Calculated properties

We ran WC on NbTiC2 [#123] and found that its density of states N(E) averaged over approximately EF ± 0.2 eV is 0.325 states/eV per atom and its avg. Fermi velocity vF is 6.209 10⁵ m/s. We ran PBEsol on calcium disulfide (CaS2) [#140] and found that its K0 is 62 GPa. When ordered CrS1.5Se0.5 [#156] is calculated with LDA, the minimum optical phonon frequency ω_min at the Γ point (imaginary modes negative) is 25.06 cm-1. We ran r2SCAN on PdNi8 [#139] and found that its minimum optical phonon frequency ω_min at the Γ point (imaginary modes negative) is 152.5 cm-1. When magnesium orthogermanate (Mg2GeO4) [#74] is calculated with PET-OMat-S (machine-learned potential), the Hill shear modulus is 87.45 GPa, the Young's modulus (Voigt–Reuss–Hill average) is 218.0 GPa, the total energy with respect to the Fd-3m structure is 38.91 meV per atom, the Voigt-Reuss-Hill Poisson ratio ν_VRH is 0.246, the aggregate compressional wave velocity VP is 7.969 km s⁻¹ and the polycrystalline shear wave velocity is 4.623 km s⁻¹. Experimentally, Mg2GeO4 (Pnma) has a transverse speed of sound of 4.22 km/s (polycrystal, 98.3% dense, 293 K, ultrasonic). Experimentally, Mg2GeO4 (olivine structure, Pnma) has a longitudinal speed of sound of 7.31 km/s (polycrystal, bulk density 4.038 g/cm3). Experimentally, Mg2GeO4 (spinel, Fd-3m) has a shear modulus of 110 GPa (single crystal, 298 K). We ran PBEsol on half-Heusler ZrPdGe [#216] and found that its K0 is 145 GPa. When Cs2PdS2 [Immm] is calculated with SCAN, the volume is 29.1 Å³/atom. When TaV5Pd4 [#65] is calculated with PBEsol (remark: doubtful: it relaxed to a cell whose proportions differ from the given one's by over 8%), the aggregate compressional wave velocity VP is 5.285 km s⁻¹, the polycrystalline shear wave velocity is 2.435 km s⁻¹ and the elastic Debye temperature θD is 337.8 K. When CaPd3B [#99] is calculated with HSEsol, the volume is 15.2 Å³/atom. We ran r2SCAN on K2Li2TiSe4 [#12] and found that its E_form is -1.39 eV/atom. We ran r2SCAN on silver (Ag) [#225] (-2% uniaxial deformation along [110]) and found that its ρ is 10.42 g/cc, its mean NN distance is 2.844 angstrom, its minimum distance from Ag to its nearest neighbors is 2.844 angstrom, its longest Ag bond length in the first coordination shell is 2.910 angstrom and its mean transverse strain ε_trans is 0.715 %. As measured, unstrained Ag (Fm-3m) has a density of 10.5 g/cm³ (pure). We ran r2SCAN on MgInGa4S8 [#216] (-3% uniaxial deformation along [111]) and found that its density of states N(E) averaged over approximately EF ± 0.4 eV is 0.176 states/eV per atom, its total energy per atom referenced to zero strain is 5.426 meV per atom and its σ (uniaxial, tension positive) is -2.833 GPa. We ran PBEsol on TaVSn2 [#44] and found that its K0 is 127 GPa. We ran PET-OMAD-S+D3(BJ) (machine-learned potential) on TiSi2C3 [P3m1] (+0.5% biaxial strain in the (10-10) plane) and found that its volume is 11.1 Å³/atom. We ran r2SCAN on Lu4InGaN6 [P2/m] and found that its minimum optical phonon frequency ω_min at the Γ point (imaginary modes negative) is 21.21 cm-1. When Rb2TiBrCl5 [#107] is calculated with r2SCAN, the εs is 7.4. When WRhPtNi [#119] is calculated with PBEsol, the minimum optical phonon frequency ω_min at the Γ point (imaginary modes negative) is 134.7 cm-1, the phonon-limited basal-plane resistivity at 300 K is 13.20 uOhm cm, the phonon-limited electrical resistivity ρc at 300 K is 11.06 uOhm cm, the λep is 0.271 and the electronic MFP λe (T = 300 K) is 8.868 nm. We ran PBEsol on B19 VPt (+3% uniaxial deformation along [001]) and found that its volume is 14.0 Å³/atom. When unstrained VPt (P4/mmm) is measured, the volume is 14.08 Å³/atom (diffraction). We ran HSE06 on LaPdGa [#44] (remark: doubtful: it includes the strain energy of another functional's geometry) and found that its E_form is -0.97 eV/atom. When TaMoIr2 [I-4m2] (on the lattice of TaFeIr2) is calculated with rev-vdW-DF2, the density of states N(E) averaged over approximately EF ± 0.2 eV is 0.810 states/eV per atom and the avg. Fermi velocity vF is 4.585 10⁵ m/s. When Cs2PuBr3Cl3 [#1] is calculated with PBEsol, the Hill shear modulus is 4.93 GPa, the Young's modulus (Voigt–Reuss–Hill average) is 12.99 GPa, the max. Γ phonon freq. (computed cell) is 268.5 cm-1, the largest atomic spin magnetic moment is 3.999 μ_B, the mixing energy relative to Cs2PuCl6 and Cs2PuBr6 in the P-3m1 structure is 3.191 meV per atom and the Voigt-Reuss-Hill Poisson ratio ν_VRH is 0.317. We ran PBEsol on ordered In0.2Ga0.2Al0.6N [#44] and found that its polycrystalline shear wave velocity is 4.453 km s⁻¹ and its elastic Debye temperature θD is 653.3 K. We ran r2SCAN on CaMgTe2 [#166] ((0001) in-plane biaxial strain of -3.6%, no out-of-plane cell relaxation) and found that its mean NN distance is 2.970 angstrom, its minimum distance from Te to its nearest neighbors is 2.927 angstrom and its longest Te bond length in the first coordination shell is 3.100 angstrom. We ran MN12-L on TaIrGe [F-43m] and found that its CBM effective mass is 0.28 m_0.